First-principles data

Mg2HgZn2S5 (R3m) by PBEsol → volume 21.7 Å3/atom
Al₂B₃P₄As (R3m) by PET-OMAD-S (machine-learned potential) → volume 15.3 Å3/atom
Ga₄AgZnRh₆ (I4/mmm) by PET-OMat-S (machine-learned potential) → volume 14.3 Å3/atom
Sn₉Si (I4̄) by HSE03 → volume 33.6 Å3/atom
PtTi₆Te₂ (P6̄2m) by mBEEF → volume 17.7 Å3/atom
BiSnHgP (I2₁2₁2₁) by r2SCAN → volume 31.1 Å3/atom
RuW (P1̄) by r2SCAN+SOC → volume 14.7 Å3/atom
InPdRuMg (F4̄3m), biaxially strained by -1.6% in the (111) plane by PET-OMAD-S (machine-learned potential) → volume 15.4 Å3/atom
HfAgCuMgTe₄ (I4̄) by optB88-vdW → volume 32.7 Å3/atom
ZnLaCaSbO₆ (Cm) by r2SCAN → volume 12.4 Å3/atom
RhCd2Zn3 (P4/mmm) by r2SCAN → volume 16.2 Å3/atom
β-gallium monoselenide (P6₃/mmc) by LDA → volume 23.4 Å3/atom [expt.: volume 24.13 Å³/atom (diffraction)]
Hf2SnSSe5 (Cm), +3% uniaxial strain along [010] by PET-OMat-S+D3(BJ) (machine-learned potential) → volume 24.8 Å3/atom
CaSrSb (I4/mmm), pressure: 4 GPa by r2SCAN+rVV10 → volume 31.1 Å3/atom
Cd3In2O6 (R3m) by SevenNet-l3i5 (machine-learned potential) → volume 15.6 Å3/atom
WHf₂Se₄Te₂ (P3m1) by rVV10 → volume 25.9 Å3/atom